Computed values

Formula; Space group; Functional; Remark; Compression modulus [GPa]; experiment
hexagonal Ba2SrCl6; P-62m; LDA; -; 49; -
monoclinic Sr2ZrPbO6; P2_1/c; PBEsol; -; 141; -
orthorhombic BaSeI; Immm; PBEsol; -; 20; -
cubic ordered RbCd0.5Zn0.5F3; Fm-3m; PBEsol; -; 71; -
Ta3Co5; Cmmm; SevenNet-0 (machine-learned potential); doubtful: it relaxed to a cell whose proportions differ from the given one's by over 8%; 205; -
cubic TaIrSi; F-43m; PBEsol; -; 229; -
tetragonal NbAg2Au; I4/mmm; r²SCAN; -; 155; -
orthorhombic WVO4; Imm2; PBEsol; -; 117; -
tetragonal ordered Ba0.25Ca0.75S; P4/mmm; LDA; -; 61; -
tetragonal ordered AlP0.25As0.5Sb0.25; P-42m; PBEsol; -; 70; -
hexagonal Ba2PtCuSb2; P-6m2; PET-OMAD-S (machine-learned potential); -; 54; -
Sr2GeI6; R-3m; optB88-vdW; -; 18; -
hexagonal PtZn3; P-6m2; optB88-vdW; -; 102; -
orthorhombic ScIr2AuB2; Cmmm; PBEsol; -; 220; -
tetragonal Ca3ZnN2O; P4/mmm; PET-OMAD-S (machine-learned potential); -; 90; -
cubic ordered InAs0.25P0.75; Pm-3m; GFN1-xTB (tight binding); -; 97; -
rhombohedral Ca2CdWO6; R3; PET-OMat-S (machine-learned potential); -; 106; -
tetragonal CsLiZnSe2; I-4m2; PBEsol; -; 29; -
tetragonal Li2RbPSe4; I-42m; PBEsol; -; 26; -
Zn3AsBr3; Pm; PBEsol; -; 24; -
orthorhombic Cr3Ru; Immm; SevenNet-l3i5 (machine-learned potential); -; 203; -
hexagonal NbAl; P-6m2; PET-OMAD-S (machine-learned potential); -; 140; -
orthorhombic Ta4Pt; Fmmm; PBEsol; -; 225; -
Ti3S5Se; Cm; rVV10; -; 41; -
rhombohedral ordered AlP0.4As0.6; R3m; PBEsol; -; 78; -
xenotime YPO4; -; PET-OMAD-S (machine-learned potential); -; 143; bulk modulus = 149 GPa (zircon, 300 K, synchrotron powder XRD)
cubic ordered Li3Sb0.25As0.75; Pm-3m; PET-OMat-S+D3(BJ) (machine-learned potential); -; 43; -
rhombohedral ZnIn4As4Se; R3m; PET-MAD-S 1.6 (machine-learned potential); -; 55; -
Na2LiBi; P63/mmc; PBEsol; -; 21; -
orthorhombic TaVMn; Imma; PET-OMat-S (machine-learned potential); -; 211; -
Au2SnInSb; P3m1; HSE06; doubtful: it relaxed to a cell whose proportions differ from the given one's by over 8%; 69; -
rhombohedral KLaCs2I6; R3; PBEsol; -; 9; -